DFT results

At the DFT-LDA level, VWSe2Te2 [P-6m2] (on the lattice of TaWSe2Te2) shows a density of electronic states g(E) within roughly 0.2 eV on either side of the Fermi level of 0.508 states/eV per atom, a degree of spin polarisation around E$_F$ of -37.01 % and a largest on-site spin moment of 0.670 μ_B.

According to DFT (PBEsol), an ultrathin sheet of ReMo2S5Se (remark: doubtful: the average over energy may be far from the value at the Fermi level itself, and can even change the other way) has a density of electronic states g(E) within roughly 0.2 eV on either side of the Fermi level of 0.462 states/eV per atom.

At the AM05 level, CdAl [R$\bar{3}$m] (on the lattice of MgAl) shows a density of electronic states g(E) within roughly 0.2 eV on either side of the Fermi level of 0.341 states/eV per atom and a mean Fermi velocity ⟨v$_F$⟩ of 14.24 10⁵ m/s.

At the SevenNet-l3i5 (machine-learned potential) level, ZnCdSn$_2$O$_6$ [Cm] (-1.5% uniaxial strain along [001]) shows an atomic volume of 14 Å3/atom.

According to PBE+D3(BJ), AlGa$_2$N$_2$As [I$\bar{4}$m2] has a density of electronic states g(E) within roughly 0.2 eV on either side of the Fermi level of 0.063 states/eV per atom.

At the DFT (PBEsol) level, BiAlO$_3$ [Pmm2] (at 12 GPa) shows a density of electronic states g(E) within roughly 0.2 eV on either side of the Fermi level of 0.359 states/eV per atom.

At the r2SCAN meta-GGA level, NaYZr2O6 [Amm2] (remark: doubtful: it includes the strain energy of another functional's geometry) shows a formation enthalpy of -3.4 eV per atom.

According to MACE-MPA-0 (machine-learned potential), ordered Co$_2$Si$_{0.75}$Ge$_{0.25}$ [Pm] (-3% uniaxial strain along [010]) has a strain energy E$_s$ of 7.475 meV/atom and an axial stress under uniaxial loading (tensile positive) of -7.174 GPa.

According to DFT (PBE), chalcopyrite CuInSe2 [I-42d] (-0.5% biaxial strain in the (110) plane) has a strain energy E$_s$ of 0.412 meV/atom and an average in-plane stress (tensile positive) of -0.472 GPa.

At the DFT (PBEsol) level, Cu3Au-type Pt$_3$Zn (+3% uniaxial strain along [001], other dimensions held) shows an avg. NN distance r$_{NN}$ of 2.740 Å, a minimum first-shell distance around Pt of 2.740 Å and a longest Pt–neighbour distance in the first coordination sphere of 2.781 Å.

According to DFT (PBE), AuCuCd2Pb2 [F222] ([001] axis strained uniaxially by +1.5%) has an atomic volume of 23 Å3/atom.

In the lab, unstrained InP (F-43m) shows a volume of 25.03 Å³/atom (diffraction). According to Vashishta (force field), InP (indium(III) phosphide) (-2% biaxial strain in the (001) plane) has an atomic volume of 25 Å3/atom.

According to DFT (PBE), CuZnO$_2$ [R$\bar{3}$m] has a computed VBM–CBM gap of 0.0 eV.

At the DFT (PBE) level, Co$_2$AgPd [P2/m] (spins ferromagnetic) shows a net spin moment of 1.0 Bohr magnetons per atom.

At the r2SCAN meta-GGA level, AlLiSe2 [Pna21] shows a formation enthalpy of -1.3 eV per atom.

At the rev-vdW-DF2 level, LiBiNF [P3m1] shows a formation enthalpy of -1.1 eV per atom.

At the DFT-LDA level, Sr$_2$HfPbO$_6$ [I4/m] shows an electron effective mass m* of 0.40 mₑ.

According to DFT (PBE), orthorhombic iron ditelluride (-1% uniaxial strain along [010]) (remark: without LO-TO splitting) has a highest Γ-point phonon frequency of 265 1/cm.

At the DFT (PBEsol) level, TlTiOSe [Pmm2] (remark: doubtful) shows an average distance from the Tl site to its 2 nearest neighbors of 3.108 Å.

In experiments on NbCo2 (Fd-3m), the formation enthalpy is -0.198 eV/atom (298 K). According to MACE-MPA-0 (machine-learned potential), C36 NbCo$_2$ [P6$_3$/mmc] has a formation enthalpy of -0.2 eV per atom.

At the optB88-vdW level, PtAgCuAl [Pmmm] shows an atomic volume of 15 Å3/atom.

At the DFT (PBE) level, Al$_2$CoNi [P4/mmm] shows a net spin moment of 0.1 Bohr magnetons per atom.

According to PET-OMAD-S+D3(BJ) (machine-learned potential), ZnGeN$_2$ (zinc germanium nitride) [R3m] (+2% uniaxial strain along [0001], other dimensions held) has a strain energy E$_s$ of 4.272 meV/atom and an axial stress under uniaxial loading (tensile positive) of 6.054 GPa.

At the MACE-MPA-0+D3(BJ) (machine-learned potential) level, WMoS$_3$Se [P3m1] (+0.5% biaxial strain in the (0001) plane) shows a strain energy E$_s$ of 0.833 meV/atom and an average in-plane stress (tensile positive) of 1.435 GPa.

In experiments on AlGaO3 (alloy, R-3c), the band gap is 6.45 eV (film, XPS energy-loss onset). According to HSE06@PBE, AlGaO3 [R3c] (+1% uniaxial strain along [0001], other dimensions held) has a computed min. direct gap of 5.630 eV.

According to MACE-MPA-0 (machine-learned potential), SrAl$_2$ZrO$_6$ [Imm2] (remark: without LO-TO splitting) has a highest Γ-point phonon frequency of 747 1/cm.

According to SevenNet-l3i5 (machine-learned potential), Cu$_2$Cl$_3$ [R$\bar{3}$c] has an atomic volume of 19 Å3/atom.

According to DFT (PBEsol), NbZr$_2$N$_3$ [P$\bar{3}$m1] has a formation enthalpy of -1.7 eV per atom.

According to DFT (PBE), ZrMoTe$_8$ [P422] has an atomic volume of 30 Å3/atom.

As measured, ZrI4 (cubic, Pa-3) has a density of 4.85 g/cm³. According to r2SCAN+D3(BJ), ZrI$_4$ (zirconium tetraiodide) [P$\bar{4}$3m] has a theoretical density of 4.166 g cm⁻³, an avg. NN distance r$_{NN}$ of 2.686 Å, a cell length a of 6.203 Å and an average distance from the Zr site to its 4 nearest neighbors of 2.686 Å.

At the r2SCAN+rVV10 level, ordered Sn$_{0.5}$Ge$_{0.5}$Se [Pmc2$_1$] (-4.5% uniaxial strain along [100]) shows a strain energy E$_s$ of 9.551 meV/atom and an axial stress under uniaxial loading (tensile positive) of -2.675 GPa.

At the r2SCAN meta-GGA level, K$_2$BaV$_4$O$_{12}$ [I$\bar{4}$] shows a net spin moment of 0.0 Bohr magnetons per atom.